| Compound | Space group | measured | Functional | V/N [Å³ per atom] |
|---|---|---|---|---|
| orthorhombic BaGdCuSe3 | Cmcm | volume 25.84 Å³/atom (153 K, diffraction) | r2SCAN+rVV10 | 25.8 |
| Ti3Sb | Cmcm | Ti3Sb (Pm-3n): volume 17.76 Å³/atom (diffraction) | r²SCAN | 17.7 |